Computed values

## trigonal Be4HgTeSe3 in P3m1, trigonal, temperature: 300
Boltzmann equation in PET-MAD, on a structure that the potential relaxed and DFT didn't results
mean lattice thermal conductivity κ_L at 300 K (BTE, machine learning potential): 14.52 W/m·K
maximum directional lattice thermal conductivity κ_lat at T = 300 K (BTE with MLIP force constants): 19.84 W/m·K
lowest directional lattice thermal conductivity at 300 K from the Boltzmann transport equation with a machine-learning interatomic potential: 3.89 W/m·K
lattice thermal conductivity anisotropy ratio κ_max/κ_min at 300 K (BTE, machine-learned potential): 5.10
isotopically pure mean κ_L at 300 K (MLIP, BTE): 17.49 W/m·K
MLIP-predicted mean relative line width of the phonon modes at 300 K from the Peierls-Boltzmann equation: 0.51 %

## trigonal terbium scandium selenide TbScSe2 in P-3m1, trigonal, (10-11) surface plane
r2SCAN meta-GGA results
electron work function: 3.41 eV

## CuI in P4/nmm
optB86b-vdW results
calculated bandgap energy: 1.48 eV
measured: CuI (F-43m): band gap 2.95 eV

## MgSn2F6 in Pmn21
r²SCAN+rVV10 results
bulk modulus: 31 GPa

## rhombohedral Sc4CO3 in R-3m, rhombohedral
r2SCAN meta-GGA results
bulk modulus: 176 GPa

## Sc3O2S2 in P-6m2
r2SCAN meta-GGA results
heat of formation: -2.98 eV atom⁻¹

## tetragonal Ru4NdLa4As2P2O6 in I4/mmm, tetragonal
DFT (PBEsol) results
remark: 4f moments left out
net magnetic moment μ: 0.00 Bohr magnetons per atom

## BiMgZnSc3S8 in R3m
HSE06 hybrid DFT results
heat of formation: -1.56 eV atom⁻¹

## tetragonal Pd-Zn-Al compound Pd4ZnAl3 in P4/mmm, tetragonal, (103) surface plane
r2SCAN meta-GGA results
electron work function: 4.64 eV

## orthorhombic NbTaTi2Ga2O12 in Cmm2, orthorhombic
r²SCAN+rVV10 results
net magnetic moment μ: 0.00 Bohr magnetons per atom

## hexagonal Er-Ru-Al compound Er3Ru4Al12 in P63/mmc, hexagonal
r2SCAN meta-GGA results
heat of formation: -0.72 eV atom⁻¹

## 3R-molybdenum disulphide in R3m, rhombohedral, (0001) surface plane
r²SCAN+rVV10 results
surface energy per unit area: 0.19 J/m2

## rhombohedral Li-Pt-Ag compound LiPt2Ag2 in R-3m, rhombohedral
rev-vdW-DF2 results
net magnetic moment μ: 0.00 Bohr magnetons per atom

## Ba3Sr2In2Se6 in R-3m
r2SCAN meta-GGA results
electron-phonon coupling strength calculated with r2SCAN at a hole concentration of 0.05 per atom: 0.93
logarithmic average phonon frequency ω_log at 0.05 holes per atom in r2SCAN: 5.7 meV
r2SCAN-based critical temperature for superconductivity in anisotropic theory under p-type doping of 0.05 holes per atom: 4.1 K
superconducting critical temperature T_c at a hole concentration of 0.05 per atom in r2SCAN: 4.1 K

## 2H-TaLiS2, temperature: 300, mass of: Li, mass: 1.0
Boltzmann equation in the hybrid HSE06, with Li's mass set to 1 results
average κ_L at 300 K (HSE06 BTE, one element's mass modified): 34.49 W/m·K
largest eigenvalue of the κ_l tensor at 300 K (Peierls–Boltzmann equation, HSE06, mass of one species rescaled): 48.22 W/m·K
phonon thermal conductivity κ_ph in the lowest-κ direction at 300 K, from the Boltzmann equation with the HSE06 hybrid functional and a modified mass for one element: 7.03 W/m·K
HSE06 BTE anisotropy factor of κ_lat (max/min over directions) at T = 300 K with the mass of one atomic species changed: 6.86
average κ_L without isotope scattering at 300 K (HSE06 BTE, one element's mass modified): 36.15 W/m·K
phonon ⟨Γ/ω⟩ at 300 K (HSE06, BTE, modified mass for one element): 1.20 %

## tetragonal lanthanum oxide La4O5 in I4/m, tetragonal
DFT (PBEsol) results
net magnetic moment μ: 0.00 Bohr magnetons per atom

## epsilon-vanadyl phosphate in Cc, monoclinic
r²SCAN, of the electrons alone, at long wavelengths results
refractive index anisotropy (Δn): 0.163
refractive index: 2.061

## rhombohedral Ca3Li2Ge2Te4Se2 in R-3m, rhombohedral
HSE06 hybrid DFT results
calculated bandgap energy: 2.04 eV

## orthorhombic W-Mo compound W5Mo in Cmmm, orthorhombic
r²SCAN+rVV10 results
heat of formation: 0.01 eV atom⁻¹

## cubic lithium scandium oxide Li2Sc2O in Fd-3m, cubic, (111) surface plane
r²SCAN+rVV10 results
surface energy per unit area: 0.79 J/m2

## tetragonal copper plutonium oxide Cu2PuO4 in I41/a, tetragonal
r²SCAN+U results
largest atom-resolved magnetic moment: 3.57 μ_B
saturation magnetic polarisation J_s: 0.00 T
min(E_non-FM) − E_FM: -11 meV per magnetic atom

## trigonal Al6TeO12 in P-31c, trigonal
HSE06 hybrid DFT results
net magnetic moment μ: 0.00 Bohr magnetons per atom

## Bi2FeScO6 in P21
r²SCAN, for one domain at 0 K results
magnitude of d_33 along [001]: 0.0 pC/N

## orthorhombic MgLi3GeP3 in C2221, orthorhombic, spin-unpolarized
r2SCAN meta-GGA results
mass per unit volume: 2.38 g/cm³
atomisation energy per atom: 3.17 eV atom⁻¹

## LiMnAu6 in Fm-3m, double counting: fixed, bands: r2scan, kelvin: 600
r²SCAN+DMFT at 600 K with a fixed double counting, paramagnetic, with an assumed rate for phonons results
remark: with mostly assumed scattering
dc resistivity ρ at T = 600 K (DMFT): 49 micro-ohm cm
thermoelectric power calculated within DMFT at 600 K: 35 uV/K

## hexagonal Mo4BS8Br3 in P-6, hexagonal
r²SCAN+rVV10 results
V/N: 21.7 A^3/atom

## monoclinic CuB3S4 in C2/m, monoclinic, temperature: 300
r2SCAN meta-GGA results
max. principal κ_L (300 K, BTE, r2SCAN): 6.93 W/m·K
mean κ_lat at 300 K with no phonon–isotope scattering (r2SCAN phonon BTE): 4.22 W/m·K
four-phonon scattering rate of heat-carrying phonons normalized to their total rate at 300 K (Boltzmann equation, r2SCAN functional): 13.0 %
κ-weighted median phonon MFP (r2SCAN, BTE, 300 K): 7.6 nm
κ_L along a at 300 K (BTE, r2SCAN): 2.22 W/m·K
κ_lat,b (300 K, BTE, r2SCAN): 6.93 W/m·K

## monoclinic magnesium nickel oxide Mg4NiO5 in C2/m, monoclinic
r²SCAN+U results
remark: the magnetic order is undecided
largest atom-resolved magnetic moment: 1.69 μ_B
saturation magnetic polarisation J_s: 0.25 T
min(E_non-FM) − E_FM: 0.0 meV per magnetic atom

## monoclinic indium tantalum oxide InTa3O8 in Cm, monoclinic
HSE06 hybrid DFT results
V/N: 13.6 A^3/atom

## cubic barium hafnium tantalum oxide Ba2HfTaO6 in Fm-3m, cubic, (111) surface plane
r2SCAN meta-GGA results
electron work function: 3.31 eV

## trigonal YGeAsO6 in P-31c, trigonal, (11-24) surface plane
r2SCAN meta-GGA results
surface energy per unit area: 1.23 J/m2

## hexagonal Ca-Cu-Au compound CaCu4Au in P-6m2, hexagonal
r2SCAN meta-GGA results
mass per unit volume: 8.55 g/cm³
formation energy with respect to competing phases: 57 meV per atom
atomisation energy per atom: 3.73 eV atom⁻¹
DOS at E_F: 0.36 per eV per atom